Calculated properties

When Al1 As3 Ga3 Sb1 (Amm2) is calculated with PBEsol (remark: doubtful: the gap is so narrow that the bands may be inverted), the m_e* is 0.04 m₀.
We ran PET-MAD-S 1.6 (machine-learned potential) on C1 Hf2 N2 Zr1 (P3m1) and found that its lowest ω_opt(Γ) (< 0 if imaginary) is 92.59 cm-1.
When Co2 Pt1 Ti1 (P4/mmm) is calculated with r2SCAN (remark: doubtful), the lattice constant a is 3.693 angstrom, the cell parameter along the c axis is 3.784 angstrom, the ρ_calc is 11.61 g/cm^3, the average distance from each atom to its closest neighbor is 2.612 angstrom, the smallest first-neighbour distance of cobalt is 2.612 angstrom and the longest Co–X distance (X = first-shell neighbor) is 2.644 angstrom.
We ran r2SCAN on Nb8AsP7 (Cmm2) and found that its lattice constant a is 6.702 angstrom, its lattice constant b is 6.722 angstrom, its cell parameter along the c axis is 11.48 angstrom, its ρ_calc is 6.646 g/cm^3, its average distance from each atom to its closest neighbor is 2.542 angstrom and its smallest first-neighbour distance of phosphorus is 2.536 angstrom.
We ran TASK on Al3 As4 B1 (Amm2) and found that its calculated direct band gap is 1.144 eV.
We ran PET-OMat-S (machine-learned potential) on scheelite-type ScVO4 and found that its volume is 10.8 Å^3/atom. When ScVO4 (I41/amd) is measured, the volume is 11.79 Å³/atom (296 K, diffraction).
We ran r2SCAN on Ca1 N2 Sn1 (I-42d) (remark: without LO-TO splitting) and found that its maximum zone-center phonon frequency (no LO-TO splitting) is 667 cm-1.
When chalcopyrite CuInS2 (I-42d) (-1.5% biaxial strain in the (001) plane) is calculated with r2SCAN, the relative change in the (001) interplanar spacing is 1.962 %.
When Sn3C (P-3m1) is calculated with r2SCAN (remark: without LO-TO splitting), the maximum zone-center phonon frequency (no LO-TO splitting) is 576 cm-1.
We ran HSE06 on Hg2 Mg1 S1 Se2 (Immm) (with the lattice vectors of MgCd2SSe2) and found that its calculated bandgap is 0.00 eV.
When ZrPd2In (P63/mmc) is calculated with GAM, the volume is 19.5 Å^3/atom.
We ran optB88-vdW on Bi1 Sb1 Se3 (Pmn2_1) and found that its hole conductivity effective mass (directional harmonic mean) is 0.743 m₀.
When Ge1 O4 Ti1 (Cmmm) is calculated with mBEEF, the energy difference ΔE with respect to the I-4m2 phase is -19.66 meV atom⁻¹.
We ran PBEsol on Ag1 In1 Mg2 Se4 (I-42m) (under an applied pressure of 2 GPa) (remark: doubtful) and found that its mean high-frequency relative permittivity is 6.670 and its isotropically averaged refractive index n(λ → ∞) is 2.583.
We ran r2SCAN on Y4Ti4Ga3Ge (I4mm) (remark: doubtful; without LO-TO splitting) and found that its maximum zone-center phonon frequency (no LO-TO splitting) is 240 cm-1.
We ran HISS on Al1 Pd1 Rh1 Zn1 (P4mm) (under an applied pressure of 3 GPa) and found that its calculated bandgap is 0.00 eV.
When Fe6 Si1 Sn1 (P4/mmm) is calculated with HISS, the largest local spin magnetic moment μ_spin is 3.153 Bohr magnetons.
We ran PET-OMat-S (machine-learned potential) on Zr2TiFe3 (R-3m) (remark: without LO-TO splitting) and found that its maximum zone-center phonon frequency (no LO-TO splitting) is 331 cm-1.
We ran MACE-MPA-0 (machine-learned potential) on Rb3InP2 (Ibam) (remark: without LO-TO splitting) and found that its maximum zone-center phonon frequency (no LO-TO splitting) is 253 cm-1.
When C6 Si5 Sn1 (P-4m2) is calculated with r2SCAN+D3(BJ), the volume is 11.1 Å^3/atom.
We ran LDA on CsKH2O2 (P1) and found that its calculated bandgap is 3.16 eV.
We ran rVV10 on Au2 Cu1 Ge1 Sr1 (Imm2) and found that its formation energy is -0.42 eV atom⁻¹.
We ran r2SCAN on Br4 Cl2 Cs5 Rb1 (C2/m) (remark: doubtful) and found that its hole conductivity effective mass (directional harmonic mean) is 1.894 m₀.
When Ag1 Li1 S1 (Pmn2_1) is calculated with MS1, the calculated bandgap is 1.37 eV.